Calculated properties

Crystal & Space group & Case & Theory & Remark & Result & measured \\
\hline
LuAgPF & R3m & - & optB88-vdW & doubtful: it includes the strain energy of another functional's geometry & formation energy -1.62 eV atom⁻¹ & - \\
WGeSi & #107 & - & PET-OMAD-S (machine-learned potential) & - & formation energy -0.22 eV atom⁻¹ & - \\
LaOBiS2 & - & 2D sheet, -1.6% biaxial strain in its plane & PET-OMat-S (machine-learned potential) & - & elastic strain energy 6.155 meV atom⁻¹; mean normal membrane stress (tension positive) -3.862 N/m & - \\
GaB4N3P2 & #160 & +1% biaxial strain in the (0001) plane & PET-OMAD-S (machine-learned potential) & - & V/N 9.4 A^3/atom & - \\
WVS3Se & #156 & - & HSE03 & - & largest single-site spin moment (m_max) 0.998 μB & - \\
HfVO4 & #109 & - & PBE & - & crystallographic density D_x 7.135 g/cm³; mean nearest-neighbor separation 1.952 Å; unit-cell edge length a 6.677 Å; length of lattice vector c 6.126 Å; V-site bond length averaged over the 6 nearest neighbours 1.963 Å & - \\
SnGeSSe & - & sheet, +1% uniaxial strain along a shortest lattice vector & WC & - & computed direct gap E_g,dir 1.038 eV & - \\
NiSi & #59 & - & MACE-MPA-0 (machine-learned potential) & doubtful: it relaxed to a cell whose proportions differ from the given one's by over 8% & Hill shear modulus 80.38 GPa; Young's modulus E in the Hill approximation 210.2 GPa; total-energy difference E − E_P213 -2.45 meV atom⁻¹; VRH Poisson's ratio 0.308; polycrystalline P-wave velocity 6.807 km/s; S-wave velocity of the polycrystalline material 3.587 km/s & NiSi (Pnma): Young's modulus 132 GPa (average in polycrystalline thin film) \\
calcite-type ScBO3 & R-3c & - & PBE0 & - & computed direct gap E_g,dir 6.973 eV & - \\
In2GaAlO6 & #187 & +1% biaxial strain in the (11-20) plane & PBEsol & doubtful & m_h* (harmonic average over directions) 1.827 m₀ & - \\
AuGaS2 & #129 & on the lattice of AuGaSe2 & PBE+D3(BJ) & - & mean nearest-neighbor separation 2.540 Å; S-site bond length averaged over the 6 nearest neighbours 2.716 Å & - \\
Hf2CoPtSi4 & #6 & +4.5% biaxial strain in the (001) plane & LDA & - & computed energy gap 0.00 eV & - \\
Na2PrTe2F & #65 & - & PBE & - & magnetic moment per atom 0.34 μ_B/atom & - \\
Pb2SnTiO6 & #25 & - & CHGNet 0.3.0 (machine-learned potential) & - & V/N 15.2 A^3/atom & - \\
beta-InSe & - & - & GW (G₀W₀@PBEsol) & - & computed direct gap E_g,dir 0.919 eV & band gap 1.34 eV (single crystal, 17 K, optical absorption edge) \\
In3GaSe3S & #156 & +1.5% biaxial strain in the (0001) plane & GW (G₀W₀@PBE) & - & computed energy gap 0.75 eV & - \\